Simulation summary

hybrid DFT (HSE06) run on orthorhombic Bi3PS2 (space group Immm, No. 71) (remark: without LO-TO splitting) finished: top optical phonon = 215 cm-1
hybrid DFT (HSE06) run on monoclinic BaSrBi2O2Te3 (space group Cm, No. 8), in the BaSrBi2O2Se3 lattice (remark: without LO-TO splitting) finished: top optical phonon = 528 cm-1
DFT (r2SCAN) run on rhombohedral CaCrF6 (space group R-3m, No. 166), in the SrCrF6 lattice (remark: without LO-TO splitting) finished: top optical phonon = 616 cm-1
r2SCAN+D3(BJ)-ATM run on brookite (TiO2), uniaxial strain ε = -0.8% along [001] (remark: without LO-TO splitting) finished: top optical phonon = 872 cm-1; vs measured: unstrained TiO2 (rutile, P42/mnm): highest zone-centre phonon 826 cm⁻¹ (Raman)
PET-OMat-S (machine-learned potential) run on trigonal CdZn2S2Te (space group P3m1, No. 156) (remark: without LO-TO splitting) finished: top optical phonon = 300 cm-1
PET-MAD-S 1.6 (machine-learned potential) run on triclinic WMo2 (space group P-1, No. 2), +3% equibiaxial strain in (010), other strain components zero (remark: without LO-TO splitting) finished: top optical phonon = 202 cm-1
hybrid DFT (HSE06) run on monoclinic Al4N3P (space group Pm, No. 6), +3% equibiaxial strain in (001), other strain components zero (remark: without LO-TO splitting) finished: top optical phonon = 689 cm-1
PET-OMAD-S (machine-learned potential) run on SnGeS2Se2 (space group C2) (remark: doubtful: it relaxed to a cell whose proportions differ from the given one's by over 8%; without LO-TO splitting) finished: top optical phonon = 346 cm-1
DFT (PBEsol) run on hexagonal KICl2 (space group P63/mmc, No. 194) (remark: without LO-TO splitting) finished: top optical phonon = 285 cm-1
DFT (PBEsol) run on V3Ta2NbC6 (space group P-3m1) (remark: without LO-TO splitting) finished: top optical phonon = 710 cm-1
DFT (PBEsol) run on tetragonal TaFePtPd (space group I-4m2, No. 119) (remark: without LO-TO splitting) finished: top optical phonon = 184 cm-1
DFT (PBEsol) run on tetragonal Ru3Zn (space group I4/mmm, No. 139) (remark: without LO-TO splitting) finished: top optical phonon = 238 cm-1